First-principles data

compound; space group; functional; result; measured
rhombohedral Cs3Ag3As2; R-3m, rhombohedral; r2SCAN + spin-orbit coupling; "valence-band spin splitting 0.00 meV; α (VB spin splitting) 0.00 eV Å; magnitude of the conduction-band spin splitting 0.00 meV; conduction band spin splitting parameter αc 0.00 eV Å"; -
orthorhombic Ta6NiRu5; Immm, orthorhombic; r2SCAN meta-GGA; "unscreened Drude plasma frequency ħω_p 4.30 eV; minimum unscreened plasma energy over polarizations 4.14 eV; energy of the lowest-lying plasmon 16.49 eV; solar absorptivity of the opaque material 39 %; daylight transmittance of a 10 nm film 18 %; hyperbolic bandwidth 0.00 eV"; -
rhombohedral Hf2Rh3In2; R-3m, rhombohedral; r2SCAN meta-GGA; "avg. Bader vol. (Hf) 13.6 Å³; avg. Bader vol. (Rh) 20.6 Å³; avg. Bader vol. (In) 20.3 Å³"; -
Pt11Al5; P2/m; r2SCAN meta-GGA; bulk modulus K 232 GPa; -
triclinic C18H38Cl4CrO4Zn2; P-1, triclinic; r2SCAN+rVV10; "electron occupation of the 3d subshell per chromium atom 4.4; band center ε_3d − E_VBM of occupied Cr states -1.84 eV; electron occupation of the 3d subshell per zinc atom 10; band center ε_3d − E_VBM of occupied Zn states -6.98 eV; electron occupation of the 1s subshell per hydrogen atom 0.6; band center ε_1s − E_VBM of occupied H states -6.63 eV"; -
CaCuAg; P21/c; r2SCAN meta-GGA; "mean atoms-in-molecules (AIM) charge on Ca 1.37 e; mean atoms-in-molecules (AIM) charge on Cu -0.63 e; mean atoms-in-molecules (AIM) charge on Ag -0.74 e"; -
triclinic Sr2CoWO6; P-1, triclinic; HSE06 hybrid DFT; maximum absolute site-projected moment within Co spheres 2.64 μB; Sr2CoWO6 (P21/c): ordered moment 2.35 μB (powder, for Co, 4 K, neutron diffraction)
monoclinic CeTiO3Cl; C2/m, monoclinic; r2SCAN+U shifted to the HSE06 gap; "principal refractive index at 589 nm (51° from a) 2.01; n (E ∥ b, λ = 589 nm) 2.02; n (λ = 589 nm, E at 34° to c) 2.08"; -